With r2SCAN+D3(BJ), we obtain for PdNb2Se6 in C2/m a volume of 21.8 Å³/atom. Calculations on Au5Ga3 in P4/mmm (constrained to the Au5Al3 lattice) with r2SCAN-L yield a density of states within about 0.2 eV of the Fermi level of 0.287 states/eV per atom. With HSE06+D3, we obtain for CI2Se4 in Pna21 (at 2 GPa) a mean electron mass of 0.37 m_e. Calculations on SmAuO3 in Pm-3m with PBEsol+SOC yield a net moment of 1.09 μB/atom. With DFT (PBEsol), we obtain for Pd9AuSn2 in P4/mmm a volume of 15.5 Å³/atom. With DFT (r2SCAN), we obtain for RhCu5 in P4/mmm a density of states within about 0.2 eV of the Fermi level of 0.634 states/eV per atom and an energy relative to the C2/m structure of 24.43 meV/atom. Calculations on Sb2STe2 in C2/m (on the lattice of In2STe2) with r2SCAN+D3(BJ) yield a mean distance to the nearest neighbour of 2.744 Å and a mean distance from the Sb site to its first shell of neighbours of 2.572 Å. With PBEsol+DMFT, we obtain for Ti2CrN in P63/mmc a calculated band gap of 0.00 eV. With DFT (r2SCAN), we obtain for CoAg in R-3m ((0001) plane strained biaxially by +1.6%, remaining dimensions unchanged) a mean in-plane stress, positive in tension of 5.555 GPa. Calculations on Cd3Mg3SSe5 in Cm with MACE-MPA-0 (machine-learned potential) yield a shear modulus (Hill average) of 15.63 GPa, a Young's modulus (Hill average) of 41.90 GPa, a Poisson's ratio (Hill average) of 0.340, a longitudinal speed of sound in a polycrystal of 3.955 km/s, a transverse speed of sound in a polycrystal of 1.945 km/s and an elastic Debye temperature of 214.1 K. With DFT (r2SCAN), we obtain for BeSnPSb in Cc an elastic Debye temperature of 341.4 K. Calculations on SnS in P6_3/mmc with DFT (PBEsol) yield a volume of 23.7 Å³/atom. Experimentally, SnS (Pnma) has a volume of 24.31 Å³/atom (diffraction). Calculations on UPt4B in P6/mmm (biaxial ε_∥ = +0.5%, (11-20) plane) with rMS-RPBEl (remark: doubtful: the cells may be in different spin or electronic states, so their differences needn't come from the stated change) yield a density of states within about 0.4 eV of the Fermi level of 0.923 states/eV per atom, a spin polarisation near the Fermi level of 64.50 % and a largest spin moment on one atom of 2.192 μB. With hybrid DFT (HSE06), we obtain for ZnAl4P4S in R3m a volume of 20.4 Å³/atom. With DFT (PBEsol), we obtain for rock-salt InSb in Fm-3m (external pressure of 1 GPa) a bulk modulus of 62 GPa. Measurements on InSb (zincblende, F-43m) at ambient pressure find a bulk modulus of 47 GPa. With DFT (r2SCAN), we obtain for HfNb2P in Cmcm (external pressure of 15 GPa) a density of states within about 0.2 eV of the Fermi level of 0.411 states/eV per atom. With hybrid DFT (HSE06), we obtain for Sr4In2Zn6Sn3Ge5 in Fmm2 (biaxial ε_∥ = -0.75%, (001) plane) a calculated band gap of 0.00 eV. With rev-vdW-DF2, we obtain for Nb3AsS6 in P2_1/m a density of 4.994 g/cm³, a mean distance to the nearest neighbour of 2.443 Å, a lattice constant a of 10.33 Å, a lattice constant b of 3.376 Å, a lattice constant c of 10.96 Å and a β of the conventional cell of 108.2 °. Calculations on MnCoGe in P6_3/mmc with SOGGA yield a density of states within about 0.2 eV of the Fermi level of 0.793 states/eV per atom, a spin polarisation near the Fermi level of -11.09 % and a largest spin moment on one atom of 2.497 μB. Measurements on it find an ordered moment of 2.4 μB (hexagonal Ni2In-type, for Mn, NMR). Calculations on Ti3Se4Te2 in P3m1 (at 3 GPa) with HSE06+D3(BJ) yield a calculated band gap of 0.00 eV. Calculations on VRuCoIn in P4mm with PET-OMat-S (machine-learned potential) yield a bulk modulus of 167 GPa. Calculations on NaMg2InSe4 in I-42m with r2SCANh yield a calculated band gap of 3.16 eV. With PET-OMat-S (machine-learned potential), we obtain for CoAgSn6 in R-3 an energy of formation of 0.05 eV/atom. With DFT (r2SCAN), we obtain for tetragonal Heusler MnRh2Sb a bulk modulus of 183 GPa.